First-principles data

cubic intermetallic FeCoBe₆ (Fm3̄m) by r2SCAN → formation energy -0.16 eV/atom
cubic Hf₃N₄ (I4̄3d), carriers: electrons by a thermal average over PBEsol's bands (fitted to HSE06's, with spin-orbit coupling) → electrons' conductivity mass on HSE06's bands 0.420 mₑ
BeWO4 (I41/amd) by r2SCAN → volume 9.0 Å³/atom
KTiO2 (R-3m) by r2SCAN → formation energy -2.59 eV/atom
GeS (P21/m) by r2SCAN+rVV10 → volume 20.9 Å³/atom; vs observed: GeS (Pnma): volume = 20.48 Å³/atom (diffraction)
Sr2BeSi2O7 (P-421m) by r2SCAN → shear modulus 63 GPa, Young's modulus 160 GPa
orthorhombic AlGePN₄ (I2₁2₁2₁), temperature: 300 by r2SCAN → lattice thermal conductivity in its best direction at 300 K by the Boltzmann equation in r2SCAN 76.36 W/(m K), mean lattice thermal conductivity with one isotope of each element at 300 K by the Boltzmann equation in r2SCAN 78.05 W/(m K), share of the heat-carrying phonons' scattering that is by four-phonon collisions at 300 K by the Boltzmann equation in r2SCAN 1.3 %, free path beyond which half of the heat is carried at 300 K by the Boltzmann equation in r2SCAN 327.6 nm, lattice thermal conductivity along a at 300 K by the Boltzmann equation in r2SCAN 64.38 W/(m K), lattice thermal conductivity along b at 300 K by the Boltzmann equation in r2SCAN 76.36 W/(m K)
ilmenite NiTiO₃ (R3̄) by HSE06 → highest vibration at Γ, without the longitudinal shift, in HSE06 723 cm⁻¹, strength of the strongest infrared line in HSE06 1987 km/mol per formula unit, strength per volume of all the infrared lines in HSE06 116.66 km/mol per Å³, share of the strongest infrared line in the strength of all, in HSE06 34 %; vs observed: highest zone-centre phonon = 705 cm⁻¹ (powder, Raman spectroscopy)
orthorhombic nickel oxide Ni₃O₄ (Cmmm), temperature: 300 by r2SCAN+U → share of the heat-carrying phonons' scattering that is by four-phonon collisions at 300 K by the Boltzmann equation in r2SCAN+U 3.6 %, free path beyond which half of the heat is carried at 300 K by the Boltzmann equation in r2SCAN+U 59.1 nm, rise in the lattice thermal conductivity in r2SCAN+U at 300 K with one isotope of each element 4.1 %
Cs2S (P-3m1) by r2SCAN with the gap of HSE06, with independent particles → highest principal long-wave refractive index 1.92, energy of the single oscillator that stands for its dispersion 6.4 eV
triclinic GeSiB₃₈As₃₈ (101̄1̄) (P1) by r2SCAN (remark: may be polar) → surface energy 1.68 J/m2
tetragonal ZnSi₇P₂ (P4̄m2), temperature: 300, grain: 20 by Boltzmann equation in r2SCAN → mean lattice thermal conductivity at 300 K by the Boltzmann equation in r2SCAN 37.97 W/(m K), lattice thermal conductivity in its worst direction at 300 K by the Boltzmann equation in r2SCAN 19.97 W/(m K), ratio of the best direction's lattice thermal conductivity to the worst's at 300 K by the Boltzmann equation in r2SCAN 2.35, mean width of the phonons, as a share of their frequency, at 300 K by the Boltzmann equation in r2SCAN 0.45 %, share of the lattice thermal conductivity that is tunnelling between modes at 300 K by the Boltzmann equation in r2SCAN 1.10 %, mean lattice thermal conductivity in r2SCAN at 300 K in grains of 20 nm 7.31 W/(m K)
hexagonal cesium magnesium hydride CsMgH₃ (P6₃/mmc) by r2SCANh → volume 18.4 Å³/atom
Ga2GeTe (Pmn21) by G0W0 with spin-orbit coupling → theoretical band gap 0.44 eV
MgNi3O4 (Pm-3m) by HSE06 → strongest infrared line in HSE06 395 cm⁻¹, strength of the strongest infrared line in HSE06 4201 km/mol per formula unit, strength per volume of all the infrared lines in HSE06 62.63 km/mol per Å³, share of the strongest infrared line in the strength of all, in HSE06 92 %, highest vibration at Γ, without the longitudinal shift, in HSE06 507 cm⁻¹
orthorhombic RuPo₂ (Pnnm) by r2SCAN → density 11.07 g/cm³, cohesive energy 3.60 eV/atom
rhombohedral aluminum chromium rhodium oxide AlCr₁₂Rh₇O₄₈ (R3) by r2SCAN+U → theoretical Kane energy of the transition across the least direct gap 0.03 eV, theoretical height of the onset of absorption above the band gap 0.02 eV, birefringence at 589 nm 0.030, refractive index at 589 nm 2.71
rhombohedral Zn₇O₆S (R3) by GLLB-SC → theoretical excess of the least direct gap over the band gap in GLLB-SC 0.00 eV
tetragonal Zn₄Ge₃Se₁₀ (I4̄2d) by a photodiode's simulation (drift-diffusion, with HSE06's gap and AMSET on r2SCAN's bands) → photodiode bandwidth 29.46 GHz, bandwidth-efficiency product 28.48 GHz, saturation current density 5763.3 A/cm², quantum efficiency at 470 nm 97 %
cubic SbI₂ (Fd3̄m) by r2SCAN+rVV10 → volume 49.4 Å³/atom
rhombohedral Mg₃Zn(O₂)₄ (R3̄) by r2SCAN → density 3.89 g/cm³, energy above competing phases 144 meV/atom, cohesive energy 4.07 eV/atom
tetragonal magnesium zinc oxide MgZnO₂ (P4/mmm), temperature: 300, grain: 20 by Boltzmann equation in PET-MAD, on a structure that the potential relaxed and DFT didn't → mean lattice thermal conductivity in grains of 20 nm at 300 K by the Boltzmann equation in a learned potential 6.44 W/(m K)
orthorhombic RbZnBrCl₂ (Pnma) by r2SCAN+rVV10 → net magnetic moment 0.00 μB/atom
tetragonal LaB₂C₂ (P4/mbm) by r2SCAN → least plasma energy over polarisations 3.60 eV, ratio of the second-greatest to the greatest of the three principal plasma energies 1, share of sunlight that a flat surface absorbs 56 %, transmittance of daylight through a film 10 nm thick 61 %, plasmonic quality −ε1/ε2 at 633 nm 0.00, reflectance at 633 nm 26 %
rhombohedral scandium nitride Sc₂N (R3̄m) by r2SCAN → density 3.60 g/cm³, cohesive energy 5.70 eV/atom, states at Fermi level 0.744 per eV per atom
trigonal Ca₃Tm₁₂H₄O₁₂F₁₄ (P3̄m1) by r2SCAN → formation energy -3.80 eV/atom
monoclinic strontium actinium molybdenum oxide SrAc₂MoO₆ (P2₁/c), element: Sr by harmonic phonons (r2SCAN+U, with PBEsol+U's Born charges) → lowest optical phonon at Γ (negative if imaginary) by r2SCAN+U 62 cm⁻¹, highest phonon at Γ without the LO shift by r2SCAN+U 654 cm⁻¹, lowest phonon among the waves that double the cell (negative if imaginary) by r2SCAN+U 26 cm⁻¹, most imaginary phonon (negative, or 0 if there is none) by r2SCAN+U 0 cm⁻¹, top of the phonon spectrum by r2SCAN+U 655 cm⁻¹, mean phonon frequency by r2SCAN+U 273 cm⁻¹
orthorhombic Y₃SiSe₂ (Immm), spin-orbit: if heavy by r2SCAN → resistivity at 300 K of a square wire 8 nm wide in r2SCAN, with any correction for spin-orbit coupling 31.8 μΩ cm
rhombohedral indium tantalum oxide In₂Ta₄O₁₁ (R3̄c) by r2SCAN → formation energy -2.69 eV/atom
trigonal zinc scandium molybdenum nitride ZnSc₂Mo₃N₆ (P3m1) by r2SCAN+rVV10 (remark: the magnetic order is undecided) → net magnetic moment 0.00 μB/atom
orthorhombic yttrium molybdenum boride YMoB₄ (Pbam), start: r²SCAN, carriers: electrons by G0W0 from r2SCAN, with spin-orbit coupling where it matters, averaged at 300 K, over all directions → mean electron mass by G0W0 0.51 mₑ
tetragonal scandium zirconium nitride ScZr₂N₃ (I4/mmm), spin-orbit: if heavy by phonons alone in r2SCAN, at 300 K → phonon-limited resistivity at 300 K in r2SCAN, with any correction for spin-orbit coupling 13.96 μΩ cm, mean free path of electrons at 300 K in r2SCAN, with any correction for spin-orbit coupling 7.4 nm